Calculations on Ni2GeSi (P21/c) with MACE-MPA-0 (machine-learned potential) yield a volume of 12.9 Å³ per atom.
Calculations on orthorhombic potassium aluminum hafnium oxide (KAlHf2O6) (Amm2) with PBEsol yield a volume of 17.7 Å³ per atom.
Calculations on trigonal magnesium zinc telluride (MgZnTe2) (P3m1) with MACE-MPA-0+D3(BJ) (machine-learned potential) yield a volume of 31.0 Å³ per atom.
Calculations on orthorhombic potassium copper zirconium sulfide (KCuZrS3) (Cmcm) (biaxial ε∥ = -1%, (100) plane) with PBE yield a volume of 21.7 Å³ per atom.
With PBE, we obtain for tetragonal bismuth scandate (P4mm) a volume of 14.9 Å³ per atom. Experiment gives BiScO3 (C2) a volume of 13.73 Å³/atom (diffraction).
With PBE+D3(BJ), we obtain for trigonal AlB3N3As (P3m1) a volume of 11.0 Å³ per atom.
Calculations on Mg2CdZnS4 (P3m1) with PBEsol yield a volume of 22.2 Å³ per atom.
With PBE, we obtain for tetragonal Fe-Ni-Al compound FeNi6Al (P4/mmm) a volume of 11.2 Å³ per atom.